DFT results

| crystal | symmetry | case | theory | volume [Å³ per atom] | measured |
|---|---|---|---|---|---|
| Nb2TaSiGe5 | C2 | (001) biaxial strain, ε = -1.2% | PET-OMat-S (machine-learned potential) | 15.9 | - |
| AlGa3P2As2 | Cm | at 2 GPa | GFN1-xTB (tight binding) | 22.0 | - |
| B20 PtAl | P213 | - | BEEF-vdW | 15.0 | - |
| Ag2ZnF4 | I4/mmm | - | PET-MAD-S 1.6 (machine-learned potential) | 13.7 | - |
| Sc2O3 | R-3 | - | DFT-LDA | 11.8 | Sc2O3 (Ia-3): volume = 11.80 Å³/atom (diffraction) |
| C4H10O | P1 | 3 GPa | rVV10 | 6.4 | C4H10O (P1) at ambient pressure: volume = 7.99 Å³/atom (110 K, diffraction) |
| PdIn5 | P4/mmm | -1.5% strain applied along the [110] axis | r2SCAN+rVV10 | 24.6 | - |
| InAl4PAs4 | Imm2 | - | GFN1-xTB (tight binding) | 22.5 | - |
| Tl2BiO5 | C2/c | -1.5% uniaxial strain along [100] | DFT (PBEsol) | 15.2 | - |
| InGa2Al3P6 | P3m1 | - | SOGGA11-X | 21.4 | - |
| H3GaNF3 | Aem2 | (010) biaxial strain, ε = +0.75% | WC | 9.0 | unstrained H3GaNF3 (Aem2): volume = 9.14 Å³/atom (diffraction) |
| Sc4CoCu2Ga | R-3m | -2.4% biaxial strain in the (10-10) plane | PET-OMat-S (machine-learned potential) | 16.7 | - |